Simulation summary

We ran SOGGA11 on K2NaAuO (P4/mmm) and found that its volume is 33 Å³ per atom.

We ran HSE on InGa2BSb4 (Pm) (under biaxial strain of +1% in the (001) plane) and found that its volume is 28 Å³ per atom.

We ran MACE-MPA-0 (machine-learned potential) on Hf2MoFe (Fm-3m) and found that its volume is 17 Å³ per atom.

We ran TPSS on SrNiSi (P4/nmm) and found that its volume is 23 Å³ per atom.

Measurements on Ni2P (P-62m) at ambient pressure find a volume of 11.17 Å³/atom (diffraction). We ran CHGNet 0.3.0 (machine-learned potential) on Ni2P (I4/mcm) (under 8 GPa) (remark: doubtful: it relaxed to a cell whose proportions differ from the given one's by over 8%) and found that its volume is 11 Å³ per atom.

Experimentally, SrPdSn3 (I4mm) has a volume of 25.77 Å³/atom (diffraction). When SrPdSn3 (I4mm) is calculated with r²SCAN, the volume is 26 Å³ per atom.

When TiAl7 (P2/m) is calculated with DFT-LDA, the volume is 16 Å³ per atom.

We ran r²SCAN on Cu2PbSe2Te (Imm2) and found that its volume is 26 Å³ per atom.